{"compound": "NbC", "space_group": "Fm-3m", "system": "on the lattice of ZrC", "method": "GGA-PBE", "total density of states (TDOS) at EF [states/eV per atom]": 0.454, "mean Fermi velocity ⟨vF⟩ [10⁵ m/s]": 6.943}
{"compound": "rutile MoO2", "space_group": "P42/mnm", "method": "LDA", "total density of states (TDOS) at EF [states/eV per atom]": 0.935, "degree of spin polarisation around EF [%]": 33.56, "maximum local spin moment [μ_B]": 0.843}
{"compound": "C15 TaV2", "space_group": "Fd-3m", "method": "GGA-PBEsol", "total density of states (TDOS) at EF [states/eV per atom]": 1.925}
{"compound": "Mn2AsBr", "space_group": "P3m1", "system": "on the lattice of Mn2PBr", "method": "optB88-vdW", "total density of states (TDOS) at EF [states/eV per atom]": 0.472, "mean Fermi velocity ⟨vF⟩ [10⁵ m/s]": 1.561, "maximum local spin moment [μ_B]": 3.520}
{"compound": "A15 V3Ga", "system": "P = 4 GPa", "method": "GGA-PBEsol", "total density of states (TDOS) at EF [states/eV per atom]": 2.057}
{"compound": "trigonal PbVCO", "space_group": "P3m1", "system": "shear strain of +0.75% between the [1-100] and [0001] directions", "method": "GGA-PBE", "total density of states (TDOS) at EF [states/eV per atom]": 0.219, "mean Fermi velocity ⟨vF⟩ [10⁵ m/s]": 4.873, "strain energy [meV per atom]": 0.011, "stress in shear [GPa]": 0.044}
{"compound": "LuZrPtAu3", "space_group": "Cm", "method": "GGA-PBEsol", "total density of states (TDOS) at EF [states/eV per atom]": 0.364}
{"compound": "SnSTe", "space_group": "R3m", "method": "PBE+D3(BJ)", "total density of states (TDOS) at EF [states/eV per atom]": 0.624, "mean Fermi velocity ⟨vF⟩ [10⁵ m/s]": 6.472}
{"compound": "hexagonal Fe2Cu2InAl", "space_group": "P-6m2", "system": "P = 2.5 GPa", "method": "WC", "total density of states (TDOS) at EF [states/eV per atom]": 1.005, "degree of spin polarisation around EF [%]": -64.94, "maximum local spin moment [μ_B]": 2.219}
{"compound": "cubic Pt", "space_group": "Fm-3m", "expt.": "shear modulus = 60.8 GPa (293 K), Young's modulus = 168 GPa (isotropic), C11 = 346.7 GPa (cubic, single crystal), C12 = 251 GPa (cubic, single crystal, 298 K)", "method": "LDA", "total density of states (TDOS) at EF [states/eV per atom]": 1.888, "mean Fermi velocity ⟨vF⟩ [10⁵ m/s]": 4.265, "Voigt–Reuss–Hill shear modulus [GPa]": 67.86, "aggregate Young's modulus Y (VRH) [GPa]": 189.5, "c11 [GPa]": 373.4, "c12 [GPa]": 268.4}
{"compound": "cubic VSi", "space_group": "Fm-3m", "method": "LDA", "total density of states (TDOS) at EF [states/eV per atom]": 0.967, "mean Fermi velocity ⟨vF⟩ [10⁵ m/s]": 3.637, "c11 [GPa]": 357.0, "c12 [GPa]": 57.35, "c44 [GPa]": -4.51}
{"compound": "CdIn2GeO4", "space_group": "P-3m1", "method": "LDA", "total density of states (TDOS) at EF [states/eV per atom]": 0.283}
{"compound": "rhombohedral SnGe", "space_group": "R-3m", "method": "GGA-PBEsol", "total density of states (TDOS) at EF [states/eV per atom]": 0.177}
{"compound": "cubic RuAg2", "space_group": "Fm-3m", "method": "LAK", "total density of states (TDOS) at EF [states/eV per atom]": 0.506, "degree of spin polarisation around EF [%]": -27.52, "maximum local spin moment [μ_B]": 2.007}
{"compound": "tetragonal Ba2SnMnO6", "space_group": "P4/mmm", "method": "GGA-PBE", "remark": "not the ground state", "total density of states (TDOS) at EF [states/eV per atom]": 0.148, "degree of spin polarisation around EF [%]": 99.99, "maximum local spin moment [μ_B]": 2.480}
{"compound": "cubic Ta2MoLi", "space_group": "Fm-3m", "method": "r²SCAN", "total density of states (TDOS) at EF [states/eV per atom]": 0.765, "mean Fermi velocity ⟨vF⟩ [10⁵ m/s]": 4.437}
{"compound": "trigonal NbMoSe3S", "space_group": "P3m1", "system": "ε_biax = +3% in the (0001) plane, all other strains zero", "method": "rev-vdW-DF2", "total density of states (TDOS) at EF [states/eV per atom]": 0.568, "strain energy [meV per atom]": 23.91, "mean in-plane stress (negative in compression) [GPa]": 5.700}
{"compound": "cubic Ni2AgSn", "space_group": "Fm-3m", "system": "lattice parameters set to Ni2PdSn values", "method": "GGA-PBE", "total density of states (TDOS) at EF [states/eV per atom]": 0.547, "mean Fermi velocity ⟨vF⟩ [10⁵ m/s]": 6.365}
{"compound": "orthorhombic PtRu2GaAl2", "space_group": "Cmmm", "method": "r²SCAN", "total density of states (TDOS) at EF [states/eV per atom]": 0.201}
{"compound": "cubic NbN", "space_group": "Fm-3m", "system": "lattice parameters set to ZrN values", "expt.": "unstrained NbN (Fm-3m): shear modulus = 165 GPa (Voigt average of elastic constants measured by neutron scattering), Young's modulus = 400 GPa (sound velocity), C11 = 608 GPa (295 K, neutron scattering), C12 = 134 GPa (295 K, neutron scattering), C44 = 117 GPa (295 K, neutron scattering)", "method": "GGA-PBEsol", "total density of states (TDOS) at EF [states/eV per atom]": 0.568, "Voigt–Reuss–Hill shear modulus [GPa]": 93.11, "aggregate Young's modulus Y (VRH) [GPa]": 240.7, "c11 [GPa]": 384.5, "c12 [GPa]": 97.36, "c44 [GPa]": 69.19}
{"compound": "A15 Mo3Si", "method": "LDA", "remark": "doubtful", "total density of states (TDOS) at EF [states/eV per atom]": 0.492}
{"compound": "orthorhombic CaZrSi2", "space_group": "Amm2", "system": "biaxial ε∥ = -1%, (001) plane", "method": "GGA-PBEsol", "total density of states (TDOS) at EF [states/eV per atom]": 0.465, "mean Fermi velocity ⟨vF⟩ [10⁵ m/s]": 4.133, "strain energy [meV per atom]": 2.934, "mean in-plane stress (negative in compression) [GPa]": -2.487}
{"compound": "orthorhombic Pt2Fe3", "space_group": "Immm", "method": "GGA-PBE", "total density of states (TDOS) at EF [states/eV per atom]": 0.911, "degree of spin polarisation around EF [%]": -61.48, "maximum local spin moment [μ_B]": 2.894}
{"compound": "ZnCdO2", "space_group": "P4/mmm", "method": "rVV10", "total density of states (TDOS) at EF [states/eV per atom]": 0.059}